Sc3Br2ClI6 (Cm) was studied in HSE06+D3(BJ), where its formation enthalpy equals -1.68 eV/atom.
tetragonal Ir2PtNi (I-4m2) was studied in DFT-PBEsol, where its volume equals 13.4 Å³ per atom.
tetragonal Ag5BrI4 (I4/mmm) (under biaxial strain of +2% in the (110) plane, other dimensions fixed) was studied in AM05, where its strain energy equals 6.037 meV/atom and its ⟨σ∥⟩ (tension positive) equals 1.660 GPa.
orthorhombic InGaAl2Sb4 (Pmm2) was studied in DFT-PBEsol, where its incompressibility equals 50 GPa.
monoclinic HfSnO4 (P21/c) was studied in DFT-r2SCAN, where its incompressibility equals 221 GPa.
rhombohedral Ti2BTe (R-3m) was studied in DFT-r2SCAN, where its volume equals 16.3 Å³ per atom.
Al6N5P (P31m) (+2.4% biaxial strain in the (0001) plane) was studied in DFT-HSE06, where its theoretical Eg^dir equals 4.168 eV.
Within MACE-MPA-0 (machine-learned potential), cubic PtSb2 (Fm-3m) is found to have a volume of 24.6 Å³ per atom. When PtSb2 (Pa-3) is measured, the volume is 22.28 Å³/atom (diffraction).
rhombohedral CdGaSbS (R3m) (-2.4% biaxial strain parallel to (11-20)) was studied in DFT (LDA) (remark: doubtful: the gap is so narrow that the bands may be crossed or inverted), where its theoretical Eg equals 0.02 eV.
Within N12-SX, Zr3Se4TeS (Cm) is found to have a theoretical Eg^dir of 1.649 eV.
Within SevenNet-0 (machine-learned potential), tetragonal Tl2HgSiSe4 (I-42m) ([110], [001] shear strain component = +3.6%) (remark: without LO-TO splitting) is found to have an ω_max(Γ) of 352 1/cm.
orthorhombic WTa3C4 (Amm2) was studied in DFT-PBEsol, where its volume equals 13.5 Å³ per atom.